When FeNb₂Ta₃ (Cmmm) (ferromagnetic) is calculated with r²SCAN+rVV10, the magnetization M is 0.08 μB per atom.

When TmAgS₂ (R3̄m) is calculated with DFT (r2SCAN), the magnetization M is 0.49 μB per atom.

We ran DFT-PBEsol on Cr₅Ge₃C (P6₃/mcm) and found that its magnetization M is 0.36 μB per atom.

When manganese carbodiimide (R3̄m) is calculated with MN15-L, the magnetization M is 0.00 μB per atom.

In the lab, UAsSe (P4/nmm) shows a saturation moment per atom of 0.43 μB (4.2 K, spontaneous moment from easy-axis magnetisation). When UAsSe (P4/nmm) is calculated with TASK, the magnetization M is 0.84 μB per atom.

We ran DFT (r2SCAN) on Ni₂Co₃Mn₃ (Immm) and found that its magnetization M is 1.78 μB per atom.

When VWTa₂Te₈ (P3m1) is calculated with rev-vdW-DF2 (remark: doubtful), the magnetization M is 0.07 μB per atom.

When InCrFCl2 (P4/mmm) (spins parallel) is calculated with hybrid DFT (HSE06), the magnetization M is 0.80 μB per atom.

When MoNbTi₂Se₈ (Cm) ((100) plane strained biaxially by +1.5%, remaining dimensions unchanged) is calculated with r²SCAN+rVV10, the magnetization M is 0.22 μB per atom.

When Ba2FeTaO6 (P4/mmm) (-1.6% biaxial strain in the (001) plane) is calculated with r²SCAN+rVV10 (remark: not the ground state), the magnetization M is 0.46 μB per atom.

In the lab, CoMnP (Pnma) shows a saturation moment per atom of 1.01 μB (powder, magnetization). We ran hybrid DFT (HSE06) on CoMnP (P6̄2m) and found that its magnetization M is 1.56 μB per atom.

We ran optB86b-vdW+SOC on Pt₂MnSb (I4/mmm) and found that its magnetization M is 0.96 μB per atom.

When InFe₄Ti (F4̄3m) is calculated with AM05+SOC (remark: doubtful), the magnetization M is 1.09 μB per atom.

When NaCuMnSe2 (Cm) is calculated with hybrid DFT (HSE06), the magnetization M is 0.00 μB per atom.

We ran hybrid DFT (HSE06) on Ni₅Co₇ (Pmm2) (uniaxially strained by +3% along [001]) and found that its magnetization M is 1.58 μB per atom.

When Ni₂Fe₇ (P3̄1m) is calculated with HISS, the magnetization M is 2.57 μB per atom.